{"compound": "MoSSe", "system": "two-dimensional crystal, uniaxial ΔL/L0 = +1% along the in-plane direction orthogonal to a shortest lattice vector", "method": "DFT-PBE", "computed smallest direct gap [eV]": 1.661}
{"compound": "hexagonal PbTe", "space_group": "P6_3/mmc", "method": "rSCAN", "computed smallest direct gap [eV]": 1.363, "experimental value": "PbTe (rocksalt, Fm-3m): smallest direct gap = 0.32 eV (300 K)"}
{"compound": "hexagonal C2GeSi", "space_group": "P-6m2", "system": "at 6 GPa", "method": "GLLB-SC", "computed smallest direct gap [eV]": 2.930}
{"compound": "wurtzite CdS", "system": "[11-20] axis strained uniaxially by -1%", "method": "GLLB-SC", "computed smallest direct gap [eV]": 2.424, "experimental value": "unstrained CdS (P63mc): band gap = 2.4 eV (295 K)"}
{"compound": "monoclinic AlCl3", "space_group": "C2/m", "system": "uniaxial ε_[010] = +1%, ε⊥ = 0", "method": "PBE+D3(BJ)", "computed smallest direct gap [eV]": 5.216}
{"compound": "tetragonal CdS4Sc2", "space_group": "I-4", "method": "PBE0", "computed smallest direct gap [eV]": 4.587, "experimental value": "CdS4Sc2 (spinel, Fd-3m): optical gap = 2.3 eV (optical absorption)"}
{"compound": "cubic perovskite BaO3Ti", "system": "-4.5% equibiaxial strain in (001), other strain components zero", "method": "GW (G0W0 from PBE)", "computed smallest direct gap [eV]": 3.273, "experimental value": "unstrained BaO3Ti (Pm-3m): band gap = 3.41 eV (thermal gap from high-temperature equilibrium conductivity (above 600 C), conductivity minimum vs PO2)"}
{"compound": "tetragonal BiMnNa", "space_group": "P4/nmm", "method": "DFT-PBE", "computed smallest direct gap [eV]": 0.513}
{"compound": "α-AsGaO4", "space_group": "P3_121", "system": "+2% equibiaxial strain in (0001), other strain components zero", "method": "DFT-PBE", "computed smallest direct gap [eV]": 3.068}
{"compound": "hexagonal AlInS3", "space_group": "P6_3/mmc", "method": "DFT-PBEsol", "computed smallest direct gap [eV]": 1.177}
{"compound": "hexagonal CO2", "space_group": "P6_422", "method": "HSEsol", "computed smallest direct gap [eV]": 8.717}
{"compound": "Cd4Zn4STe7", "space_group": "Cm", "system": "-2% biaxial strain in the (100) plane", "method": "DFT-PBE", "computed smallest direct gap [eV]": 0.432}
{"compound": "SSeW", "system": "two-dimensional crystal", "method": "HSEsol", "computed smallest direct gap [eV]": 2.398}
{"compound": "rocksalt BrTl", "system": "at the lattice parameters of TlI", "method": "DFT-r2SCAN", "computed smallest direct gap [eV]": 2.968, "experimental value": "unstrained BrTl (Pm-3m): smallest direct gap = 3.02 eV"}
{"compound": "tetragonal AlN2Sc", "space_group": "P4/mmm", "system": "[100] axis strained uniaxially by +2%", "method": "GW (G0W0 from PBE)", "computed smallest direct gap [eV]": 1.664}
{"compound": "hexagonal delafossite CuO2Sc", "system": "at 3 GPa", "method": "revPBE", "computed smallest direct gap [eV]": 2.448, "experimental value": "CuO2Sc (3-layer polytype, R-3m) at ambient pressure: optical gap = 3.88 eV (powder, UV-vis absorption spectra)"}
{"compound": "orthorhombic F4MgZn", "space_group": "Cmmm", "method": "HSE06@PBE", "computed smallest direct gap [eV]": 7.780}
{"compound": "trigonal BInN2", "space_group": "P3m1", "method": "GW (G0W0 from PBE)", "computed smallest direct gap [eV]": 1.568}
{"compound": "tetragonal O6PbSrZr2", "space_group": "P4mm", "method": "DFT-HSE06", "computed smallest direct gap [eV]": 4.711}
{"compound": "trigonal Ba2Bi2Se5", "space_group": "P-3m1", "method": "DFT-HSE06", "computed smallest direct gap [eV]": 1.031}
{"compound": "wurtzite InP", "space_group": "P63mc", "system": "+1.6% uniaxial strain along [1-100], other dimensions held", "method": "GW (G0W0 from PBEsol)", "computed smallest direct gap [eV]": 1.079, "experimental value": "InP (P63mc): band gap = 1.42 eV (nanostructure, 300 K, photoluminescence)"}
{"compound": "HfSiC2", "space_group": "P63mc", "system": "on the lattice of TiSiC2", "method": "SCAN", "computed smallest direct gap [eV]": 1.293}
{"compound": "monoclinic NbO5Ta", "space_group": "Pm", "system": "[001] axis strained uniaxially by +2%", "method": "DFT-PBEsol", "computed smallest direct gap [eV]": 2.627}
{"compound": "trigonal Hg3Pb3Se2Te4", "space_group": "P3m1", "method": "DFT (LDA)", "computed smallest direct gap [eV]": 0.168}